Simulation summary

Zn2STe (C2) | r2SCAN | volume: 23.8 Å³/atom
orthorhombic cuprous oxide (Cmcm) | r2SCAN | volume: 13.1 Å³/atom; vs measured: Cu2O (Pn-3m): volume 12.97 Å³/atom (diffraction)
VRu2Ga (Fm-3m) | TM | volume: 13.3 Å³/atom
Ge7Sn (Cm) | PBEsol | volume: 24.2 Å³/atom
rhombohedral SnPd5 (R32) | MACE-MPA-0 (machine-learned potential) | volume: 16.2 Å³/atom
trigonal dititanium carbide (P-3m1) | SevenNet-0 (machine-learned potential) | volume: 13.3 Å³/atom
ScRh2Ag (P4/mmm) | PBEsol | volume: 15.3 Å³/atom
monoclinic InLuSi2O7 (C2) | PBEsol | volume: 12.3 Å³/atom
tetragonal Al4NP2Sb (P-4m2) | r2SCAN | volume: 19.1 Å³/atom
rhombohedral YFrSe2 (R-3m), +1.6% uniaxial strain along [11-20] | r2SCAN | volume: 33.7 Å³/atom
monoclinic Sc4SSeTe4 (Pm) | LDA | volume: 25.9 Å³/atom
monoclinic SnCdAg2S4 (Pm) | PET-OMat-S (machine-learned potential) | volume: 25.6 Å³/atom
Li2S (Pnma) | r2SCAN | volume: 14.4 Å³/atom; vs measured: Li2S (Fm-3m): volume 15.62 Å³/atom (diffraction)
hexagonal InHgSe (P-6m2) | LDA | volume: 27.3 Å³/atom
orthorhombic MgCaS2 (Cmcm) | PET-MAD-S 1.6 (machine-learned potential) | volume: 22.3 Å³/atom
orthorhombic ordered Mg0.5Zn0.5Se (Pmn2_1) | PBEsol | volume: 24.8 Å³/atom
monoclinic GaLaSe2 (P2_1), +3% biaxial strain in the (001) plane | r2SCAN | volume: 26.4 Å³/atom
orthorhombic Ag2Nb3 (Fmmm) | r2SCAN+D3(BJ)-ATM | volume: 17.5 Å³/atom
In3GaAsSb3 (Pm) | HSE06 | volume: 31.8 Å³/atom
tetragonal CuMoTi (P4/nmm), +1.5% biaxial strain in the (100) plane | PBEsol | volume: 14.4 Å³/atom
rhombohedral Pt2ZnMgO6 (R3) | r2SCAN+D3(BJ) | volume: 10.5 Å³/atom
tetragonal AgCuCa10 (I4/mmm), -2.4% biaxial strain in the (110) plane | HISS | volume: 36.7 Å³/atom
monoclinic Pb5SrS6 (C2/m) | PET-OMat-S (machine-learned potential) | volume: 27.3 Å³/atom
tetragonal CuZr2Hf (P4/mmm), -0.8% biaxial strain in the (001) plane | r2SCAN | volume: 19.8 Å³/atom
tetragonal aluminum tantalate (I4_1/a) | r2SCAN | volume: 9.6 Å³/atom; vs measured: AlTaO4 (C2/m): volume 11.73 Å³/atom (diffraction)
Li2PbGeTeS2Se (Cm) | optPBE-vdW | volume: 24.5 Å³/atom
Sc2MoAl3 (R-3m) | r2SCAN | volume: 18.0 Å³/atom
orthorhombic Lu2S2Te (Immm) | optB88-vdW | volume: 28.0 Å³/atom
monoclinic In6SbAs5 (Cm) | BEEF-vdW | volume: 32.1 Å³/atom
hexagonal Ta2GeB (P6_3/mmc) | SCAN | volume: 14.4 Å³/atom
SrCa2Al (P4/mmm) | r2SCAN | volume: 37.0 Å³/atom
tetragonal CdAgAsS4 (I-4) | BEEF-vdW | volume: 24.4 Å³/atom